Computed values

r2SCAN run on SnGeO3 (C2/c, #15) (remark: without LO-TO splitting) finished: highest optical phonon frequency at Γ = 941 cm⁻¹
r2SCAN run on Ba3CuPtO6 (C2/c, #15) (remark: without LO-TO splitting) finished: highest optical phonon frequency at Γ = 589 cm⁻¹
r2SCAN run on CsOH (Pnma, #62) (remark: without LO-TO splitting) finished: highest optical phonon frequency at Γ = 3630 cm⁻¹
r2SCAN run on 2H-AgGaO2 (P6_3/mmc, #194) (remark: without LO-TO splitting) finished: highest optical phonon frequency at Γ = 699 cm⁻¹; vs lab value: AgGaO2 (3-layer polytype, R-3m): highest zone-centre phonon = 674 cm⁻¹ (powder, Raman)
r2SCAN+rVV10 run on BaY2Te4 (Pnma, #62) (remark: without LO-TO splitting) finished: highest optical phonon frequency at Γ = 190 cm⁻¹
r2SCAN run on Al17O21N3 (P1, #1) (remark: without LO-TO splitting) finished: highest optical phonon frequency at Γ = 924 cm⁻¹
r2SCAN+U+rVV10 run on low-temperature CrI3 (remark: without LO-TO splitting) finished: highest optical phonon frequency at Γ = 252 cm⁻¹
r2SCAN run on KClO4 (Pnma, #62) (remark: without LO-TO splitting) finished: highest optical phonon frequency at Γ = 1194 cm⁻¹
r2SCAN run on MoN2 (P-6m2, #187) (remark: without LO-TO splitting) finished: highest optical phonon frequency at Γ = 1084 cm⁻¹
r2SCAN+rVV10 run on Ga4BiAs3 (P-43m, #215) (remark: without LO-TO splitting) finished: highest optical phonon frequency at Γ = 247 cm⁻¹
r2SCAN run on Sm2BiO2 (I4/mmm, #139) (remark: has imaginary modes; without LO-TO splitting) finished: highest optical phonon frequency at Γ = 515 cm⁻¹
r2SCAN run on HfRuIrGa (F-43m, #216) (remark: without LO-TO splitting) finished: highest optical phonon frequency at Γ = 209 cm⁻¹
r2SCAN run on Mg4B6O12Se (I-43m, #217) (remark: without LO-TO splitting) finished: highest optical phonon frequency at Γ = 1100 cm⁻¹
r2SCAN run on BaGeO3 (P-62m, #189) (remark: without LO-TO splitting) finished: highest optical phonon frequency at Γ = 848 cm⁻¹
r2SCAN run on RbAuH4 (C2/c, #15) (remark: without LO-TO splitting) finished: highest optical phonon frequency at Γ = 2149 cm⁻¹
r2SCAN+U run on SrZnMnF6 (P312, #149) (remark: without LO-TO splitting) finished: highest optical phonon frequency at Γ = 436 cm⁻¹
r2SCAN+U run on NiSO4 (Pmn2_1, #31) (remark: without LO-TO splitting) finished: highest optical phonon frequency at Γ = 1230 cm⁻¹
r2SCAN+U run on Mn2SnF8 (C2/m) (remark: without LO-TO splitting) finished: highest optical phonon frequency at Γ = 601 cm⁻¹
r2SCAN run on antiferroelectric NaCN (remark: without LO-TO splitting) finished: highest optical phonon frequency at Γ = 2153 cm⁻¹
r2SCAN run on PtCrSnO6 (P4_2nm, #102) (remark: without LO-TO splitting) finished: highest optical phonon frequency at Γ = 764 cm⁻¹
r2SCAN run on Na2Tl2B10O17 (C2/c, #15) (remark: without LO-TO splitting) finished: highest optical phonon frequency at Γ = 1490 cm⁻¹
r2SCAN+U run on Sr2CoHfO6 (P4/mmm, #123) (remark: has imaginary modes; without LO-TO splitting) finished: highest optical phonon frequency at Γ = 751 cm⁻¹
r2SCAN+rVV10 run on Bi4As2S3 (P-3m1, #164) (remark: has imaginary modes; without LO-TO splitting) finished: highest optical phonon frequency at Γ = 245 cm⁻¹
r2SCAN run on In2GaF5 (P4/mmm, #123) (remark: has imaginary modes; without LO-TO splitting) finished: highest optical phonon frequency at Γ = 505 cm⁻¹